DFT results

Ta$_4$Au in Fmmm, under biaxial strain of -1% in the (010) plane by HSE06 hybrid DFT => theoretical E$_g$ 0.00 eV
HfZrNbTe$_6$ in P3m1 by rVV10 => E$_f$ -0.63 eV atom⁻¹
chalcopyrite ZnSnN2 in I-42d, +1% biaxial strain in the (001) plane, other dimensions held by HSE06 hybrid DFT (remark: without LO-TO splitting) => top zone-centre optical mode 672 cm^-1
Ni$_3$Ag in Pm-3m, with the lattice vectors of Ni$_3$In by HSE06 hybrid DFT => wavenumber of the lowest-lying optical phonon at the Brillouin zone centre (negative if imaginary) 140.4 cm^-1
AuGaSSe in R3m by HSE06+D3(BJ) => E$_f$ -0.05 eV atom⁻¹
Pb2Sn2Se2TeS in Cm, +1.6% uniaxial strain along [010], other dimensions held by DFT (PBEsol) => total energy per atom referenced to zero strain 1.986 meV per atom, uniaxial stress (tension positive) 1.407 GPa
CdMn$_2$ZrO$_6$ in R3 by PBEsol+U => directionally averaged hole effective mass (harmonic mean) 1.012 m₀, maximum spin magnetic moment on a single atom 4.541 μB
SrYSi in I4/mmm by r2SCAN meta-GGA => E$_f$ -0.53 eV atom⁻¹
TiNb$_2$Ru$_5$Al$_2$ in P4/mmm by r2SCAN meta-GGA => E$_f$ -0.64 eV atom⁻¹
CdIn4P4Se in R3m by r²SCAN+D3(BJ)-ATM => cell volume per atom 26.0 Å^3/atom
Be$_3$Cd$_3$S$_5$Se in P3m1 by r2SCAN meta-GGA (remark: without LO-TO splitting) => top zone-centre optical mode 621 cm^-1
BaGeF$_4$ in P4/mmm by DFT (PBEsol) (remark: without LO-TO splitting) => top zone-centre optical mode 355 cm^-1
ordered Ga$_{0.8}$Al$_{0.2}$N in I-4m2, pressure: 8 GPa by HSE06 hybrid DFT => theoretical E$_g$^dir 3.698 eV; vs experiment: Ga0.8Al0.2N (alloy, P63mc): band gap 3.81 eV (film, photoluminescence peak)
SrHfF$_6$ in R-3m by PET-MAD-S 1.6+D3(BJ) (machine-learned potential) (remark: without LO-TO splitting) => top zone-centre optical mode 625 cm^-1
hcp Cd in P63/mmc, at 1.5 GPa by r2SCAN meta-GGA => ΔV/V -2.864 %
AuBSe$_2$ in I-42d by SOGGA11 => cell volume per atom 18.5 Å^3/atom
YScGeO5 in C2/c by DFT (PBEsol) => mean electronic dielectric constant ε$_∞$ 4.157, zero-frequency electronic refractive index (directional average) 2.039
Ca$_2$AuCuP$_2$ in P-6m2, under biaxial strain of -1% in the (10-10) plane by r2SCAN meta-GGA (remark: without LO-TO splitting) => top zone-centre optical mode 298 cm^-1
Si3GeCl8 in Pm by DFT-LDA => electron effective mass 0.39 m₀
magnesium germanium diphosphide in P-4m2, -1% uniaxial strain parallel to [100] by DFT (PBEsol) => total energy per atom referenced to zero strain 0.736 meV per atom, uniaxial stress (tension positive) -1.077 GPa
HfPbGe$_2$O$_8$ in Pmmm, with the lattice vectors of HfSnGe$_2$O$_8$ by HSE06 hybrid DFT => theoretical E$_g$^dir 2.569 eV
KCd2InSe4 in I-42m, +1% biaxial strain in the (001) plane by HSE06 hybrid DFT (remark: doubtful: it relaxed to a cell whose proportions differ from the given one's by over 8%) => theoretical E$_g$ 1.61 eV
SrCoO$_2$ in P3$_1$21 by rigid-ion Morse (force field) => B$_0$ 78 GPa
wurtzite InN in P63mc, -1.6% uniaxial strain along [11-20] by PET-MAD-S 1.6 (machine-learned potential) (remark: without LO-TO splitting) => top zone-centre optical mode 575 cm^-1; vs experiment: InN (F-43m): highest zone-centre phonon 457 cm⁻¹ (film, Raman scattering)